BaPbS2 (P2_1/c, #14) by PET-OMat-S (machine-learned potential) => volume per atom 31.9 Å3/atom
IrBi2 (P2_1/c, #14) by PBEsol => volume per atom 24.6 Å3/atom
YScN2 (C2/m, #12) by PET-MAD-S 1.6 (machine-learned potential) => volume per atom 13.1 Å3/atom
ordered InGa0.5Al0.5Se3 (Cm, #8) by PET-OMat-S+D3(BJ) (machine-learned potential) => volume per atom 26.5 Å3/atom
FeNiB2 (Amm2, #38) by MACE-MPA-0 (machine-learned potential) => volume per atom 7.8 Å3/atom
ordered Hf0.8Zr0.2Se2 (C2/m, #12) by PBE+D3(BJ) => volume per atom 24.3 Å3/atom
ZnGePAs (R3m, #160) by PBE => volume per atom 22.3 Å3/atom
ordered NaBr0.75Cl0.25 (Pm-3m, #221) by PBE => volume per atom 26.3 Å3/atom
Zn2AsI (P3m1) by PBEsol => volume per atom 26.8 Å3/atom
AgHg3Li12 (Pm-3m, #221) by SevenNet-l3i5 (machine-learned potential) => volume per atom 17.5 Å3/atom
ordered InAs0.5Sb0.5 (P3m1, #156) by PBEsol => volume per atom 31.4 Å3/atom
FeCoMnNi (P4mm, #99) by MEAM (force field) => volume per atom 11.5 Å3/atom
ordered Al0.25In0.25Ga0.5Sb (P-42m, #111) by PET-OMAD-S (machine-learned potential) => volume per atom 30.1 Å3/atom
ordered In0.2Ga0.8As0.6Sb0.4 (Imm2, #44) by PBE => volume per atom 27.4 Å3/atom
ordered In0.5Ga0.5Se0.5Te0.5 (R3m, #160) by PBE+D3(BJ) => volume per atom 29.2 Å3/atom
Ti2TaCo6Al3 (Pmm2, #25) by PBEsol => volume per atom 12.4 Å3/atom
TaTi3Zn2Si2 (Fmm2, #42) by AM05 => volume per atom 14.5 Å3/atom
Bi2O2S (I4/mmm, #139) by MACE-MPA-0 (machine-learned potential) => volume per atom 17.9 Å3/atom
rock-salt HfC (Fm-3m) by r2SCAN+SOC => volume per atom 12.5 Å3/atom
HfSn3Se8 (P-3m1, #164) by optB88-vdW => volume per atom 27.0 Å3/atom
rock-salt CsH (Fm-3m) by optB88-vdW => volume per atom 31.9 Å3/atom; vs lab value: volume 32.40 Å³/atom (diffraction)
LiGaSe2 (R3m, #160) by PBE => volume per atom 24.3 Å3/atom; vs lab value: LiGaSe2 (Pna21): volume 22.98 Å³/atom (diffraction)
Sn2PbSiGe4 (Pm, #6) by PET-MAD-S 1.6 (machine-learned potential) => volume per atom 27.8 Å3/atom
Ir2PdNiSi2Ge2 (Pm, #6) by MACE-MPA-0 (machine-learned potential) => volume per atom 14.8 Å3/atom
Al5InAs5P (Cm, #8) by PBE => volume per atom 23.9 Å3/atom
YSc2N3 (C2/m, #12) by PBE => volume per atom 12.6 Å3/atom
ordered Ga0.75Al0.25N (Pm, #6) by PET-OMAD-S (machine-learned potential) => volume per atom 11.2 Å3/atom
KBa (Pm-3m, #221) by LDA => volume per atom 59.8 Å3/atom
ordered PtGe0.5Si0.5 (Pmn2_1, #31) by SevenNet-l3i5 (machine-learned potential) => volume per atom 16.2 Å3/atom
ZrB2 (Cmmm, #65) by PBEsol => volume per atom 10.0 Å3/atom; vs lab value: ZrB2 (P6/mmm): volume 10.18 Å³/atom (diffraction)
α-quartz SiO2 (P3221) by PBEsol => volume per atom 12.8 Å3/atom; vs lab value: volume 12.56 Å³/atom (diffraction)
PtNiSi2 (Pmn2_1, #31) by PBE => volume per atom 13.9 Å3/atom